Simulation summary

## ScPb2TaO6 [Amm2]
DFT-PBEsol results
transverse elastic wave velocity in the polycrystal: 2.439 km/s
ΘD (elastic): 339.9 K

## InAlMgO4 [R3m]
SCAN results
remark: doubtful: it includes the strain energy of another functional's geometry
heat of formation: -2.73 eV/atom

## CoPdGeSi [Pmn2₁, #31]
MACE-MPA-0 (machine-learned potential) results
minimum optical phonon frequency ω_min at the Γ point (imaginary modes negative): 89.72 cm-1

## Na₃CrO₃ [P2₁3, #198]
PBE+U results
net spin moment: 0.43 μB per atom

## Ag [Im-3m, #229]
DFT-PBEsol results
average volume per atom: 16.7 Å3/atom
lab value: Ag (Fm-3m): volume = 17.06 Å³/atom (diffraction)

## 2H-GaP, +1% biaxial strain in the (0001) plane
PBE+D2 results
energy relative to the unstrained structure: 2.520 meV/atom
average in-plane normal stress (+ tensile, − compressive): 1.991 GPa

## BiSbTe₃, 2D sheet
HSE06@PBE results
theoretical Eg^dir: 1.383 eV

## orthorhombic LaScO3 [Pnma], +1% biaxial strain in the (001) plane
DFT-PBE results
hole effective mass (harmonic mean over directions): 1.532 m₀

## Zr3CN2 [P-3m1], -1% biaxial strain in the (0001) plane
SevenNet-0 (machine-learned potential) results
average volume per atom: 12.5 Å3/atom

## Mn₃AsC [Pm-3m, #221]
MACE-MPA-0 (machine-learned potential) results
remark: not the ground state
compression modulus: 76 GPa

## K₂MgZrO₄ [F-43m, #216]
HSE06@PBE results
theoretical Eg^dir: 3.406 eV

## WMo₂TiSe₈ [P-6m2, #187]
DFT-PBE results
theoretical bandgap energy: 0.00 eV

## Pt₃NiGeSi₃ [Pm, #6], +3% uniaxial strain along [001]
DFT (r2SCAN) results
average volume per atom: 14.8 Å3/atom

## ordered CuS₀.₅Se₀.₅ [P3m1, #156]
MACE-MPA-0 (machine-learned potential) results
C44: 15.37 GPa

## Hf2Ti3N5 [R-3m], -1% biaxial strain in the (0001) plane
DFT-PBE results
electronic density of states near the Fermi level (within about 0.2 eV): 0.402 states/eV per atom
energy relative to the unstrained structure: 3.291 meV/atom
average in-plane normal stress (+ tensile, − compressive): -4.979 GPa

## face-centered cubic Ir
r2SCAN+rVV10 results
compression modulus: 388 GPa
lab value: bulk modulus = 358 GPa (298 K)

## Zr4O7Te [Pmm2]
DFT-PBEsol results
heat of formation: -3.04 eV/atom

## CdHgAsBr [R3m, #160], -1.2% uniaxial strain along [0001]
DFT (r2SCAN) results
average volume per atom: 31.5 Å3/atom

## BiTe₃ [R3m, #160]
PBE+D3(BJ) results
heat of formation: 0.02 eV/atom

## Mg₂Cd₃Zn₃O₈ [P3m1, #156], +1.2% biaxial strain in the (11-20) plane
DFT-PBEsol results
remark: doubtful: the gap is so narrow that the bands may be inverted
CBM effective mass: 0.12 m₀

## In2GaAs3 [I-4m2]
DFT-PBE results
average volume per atom: 27.5 Å3/atom

## AlB2-type TaB2 [P6/mmm]
DFT-PBE results
average volume per atom: 9.2 Å3/atom
lab value: volume = 8.98 Å³/atom (diffraction)

## ZrTaAlC [P3m1]
optB88-vdW results
remark: doubtful: it includes the strain energy of another functional's geometry
energy relative to the P-3m1 ordering: -14.88 meV/atom

## SrC₂N₂Se₂ [C2/c, #15], -3.6% uniaxial strain along [001]
PET-MAD-S 1.6 (machine-learned potential) results
average volume per atom: 20.3 Å3/atom

## MnSi [P6₃/mmc, #194], started as NiAs type
DFT (r2SCAN) results
net spin moment: 1.02 μB per atom
lab value: MnSi (B20, P213): saturation moment per atom = 0.2 μB (spontaneous moment per Mn; helimagnetic in zero field)

## ScGeSe₂I [I-4m2, #119]
DFT-PBEsol results
remark: doubtful
hole effective mass (harmonic mean over directions): 0.688 m₀

## CrVS₂Se₂ [P3m1, #156]
rev-vdW-DF2 results
unit-cell edge length a: 3.174 Å
cell parameter along the c axis: 12.24 Å
density ρ: 5.051 g/cc
average distance from each atom to its closest neighbor: 2.364 Å

## SiPH₆F, 2D sheet
DFT (r2SCAN) results
hole effective mass (harmonic mean over directions): 3.331 m₀

## Al₄Te₂SeS [P3m1, #156]
PET-OMat-S+D3(BJ) (machine-learned potential) results
minimum optical phonon frequency ω_min at the Γ point (imaginary modes negative): 18.96 cm-1

## wurtzite SiC, +1.5% biaxial strain in the (0001) plane, other dimensions held
DFT (r2SCAN) results
energy relative to the unstrained structure: 8.289 meV/atom
average in-plane normal stress (+ tensile, − compressive): 8.933 GPa

## ScLuTi2O6 [P-3m1], +0.8% biaxial strain in the (10-10) plane
vdW-DF-C09 results
net spin moment: 0.11 μB per atom

## ScGa₂AlO₆ [R3, #146], +1% uniaxial strain along [11-20], other dimensions held
MACE-MPA-0 (machine-learned potential) results
energy relative to the unstrained structure: 1.085 meV/atom
uniaxial stress σ (positive in tension): 3.395 GPa